DFT results

hybrid DFT (HSE06) run on SmCsSe2 (R-3m, no. 166) finished: average volume per atom = 35.0 Å³ per atom
DFT-PBEsol run on Ti4CrN4 (I4/m, no. 87), (001)-plane biaxial strain: +2.4% finished: average volume per atom = 10.2 Å³ per atom
DFT-PBEsol run on VW2Si6 (Immm, no. 71), +1.6% [100] uniaxial strain finished: average volume per atom = 13.2 Å³ per atom
rVV10 run on ordered GaSe0.75S0.25 (Cm, no. 8), Cm site ordering, fraction of unlike pairs = 50% finished: average volume per atom = 24.8 Å³ per atom
DFT (LDA) run on Rh (Fm-3m, no. 225) finished: average volume per atom = 13.2 Å³ per atom [measured: volume = 13.75 Å³/atom (diffraction)]
SevenNet-0 (machine-learned potential) run on Bi2VAlO6 (P4/mmm, no. 123) finished: average volume per atom = 11.8 Å³ per atom
DFT (r2SCAN) run on rock-salt ScN (Fm-3m) finished: average volume per atom = 11.4 Å³ per atom [measured: volume = 10.94 Å³/atom (diffraction)]
DFT-PBEsol run on Rh2AgGe (Fm-3m) finished: average volume per atom = 14.3 Å³ per atom
hybrid DFT (HSE06) run on Nb3Ti2Mo2 (R-3m) finished: average volume per atom = 16.7 Å³ per atom
mBEEF run on Sn3SeTe2 (I4/mmm, no. 139), under 4 GPa finished: average volume per atom = 28.0 Å³ per atom
DFT (r2SCAN) run on WSiC2 (R3m, no. 160), -0.8% [1-100] uniaxial strain finished: average volume per atom = 11.6 Å³ per atom
DFT (r2SCAN) run on Ga4NP3 (P3m1), +1% uniaxial strain along [1-100] finished: average volume per atom = 18.1 Å³ per atom
DFT (r2SCAN) run on TaNb6Co6 (R-3m, no. 166), (10-10)-plane biaxial strain: -1.5% finished: average volume per atom = 13.8 Å³ per atom
SevenNet-l3i5 (machine-learned potential) run on Ba2Cd2Sb2O (I4/mmm, no. 139) finished: average volume per atom = 29.7 Å³ per atom
SevenNet-0 (machine-learned potential) run on Zn4GeSTe4 (I4mm) (remark: doubtful: it relaxed to a cell whose proportions differ from the given one's by over 8%) finished: average volume per atom = 25.0 Å³ per atom
DFT-PBEsol run on Mn4Rh4Ir3PtSi4 (P-43m, no. 215) finished: average volume per atom = 13.2 Å³ per atom
DFT (r2SCAN) run on PbSnZnSe3 (I4mm, no. 107), under 1 GPa finished: average volume per atom = 25.6 Å³ per atom
MACE-MPA-0+D3(BJ) (machine-learned potential) run on SrWO4 (P2/c, no. 13), -1.5% [001] uniaxial strain finished: average volume per atom = 14.3 Å³ per atom
DFT-PBEsol run on ordered AgSbSe0.5S2.5 (Cm, no. 8) finished: average volume per atom = 24.0 Å³ per atom
PET-OMat-S (machine-learned potential) run on Au9CuAg2 (Cmmm, no. 65), under 16 GPa finished: average volume per atom = 15.8 Å³ per atom
DFT-PBEsol run on Ca3SO6 (R-3, no. 148) finished: average volume per atom = 11.2 Å³ per atom
DFT (r2SCAN) run on Ru3Ir2Co7 (P3m1) finished: average volume per atom = 12.3 Å³ per atom
PET-OMAD-S (machine-learned potential) run on ordered Mg0.25Cd0.75Se0.75Te0.25 (Pmm2, no. 25) finished: average volume per atom = 23.2 Å³ per atom
DFT (r2SCAN) run on Ni3AgCu2In2 (R3m, no. 160) finished: average volume per atom = 13.9 Å³ per atom